Calculated properties

Q: What does DFT (PBEsol) give for Fe3Ge (space group Pm-3m)?
A: The electron-phonon resistivity at 300 K is 24.0 μΩ cm.

Task: estimate the r2SCAN meta-GGA result for OsB2 (space group P63/mmc).
Answer: electron-phonon resistivity at 300 K 47.0 μΩ cm
As measured, OsB2 (orthorhombic, Pmmn) has a resistivity of 36 μΩ cm (ceramic, 300 K, four-probe ac resistivity).

Q: What does r2SCAN meta-GGA give for CaAuAl (space group Pnma)?
A: The electron-phonon resistivity at 300 K is 19.0 μΩ cm.

Task: estimate the r2SCAN meta-GGA result for WC-type molybdenum phosphide.
Answer: electron-phonon resistivity at 300 K 11.0 μΩ cm

Task: estimate the DFT (PBEsol) result for MnNi5 (space group Cmmm).
Answer: electron-phonon resistivity at 300 K 6.2 μΩ cm

Task: estimate the DFT (PBEsol) result for Ti3P-type Nb3Si.
Answer: electron-phonon resistivity at 300 K 110.0 μΩ cm

Task: estimate the r2SCAN meta-GGA result for ZrMoGe (space group Pnma).
Answer: electron-phonon resistivity at 300 K 40.0 μΩ cm

Task: estimate the PBEsol with spin–orbit coupling result for ZrI3 (zirconium triiodide) (space group P63/mcm).
Answer: electron-phonon resistivity at 300 K 210.0 μΩ cm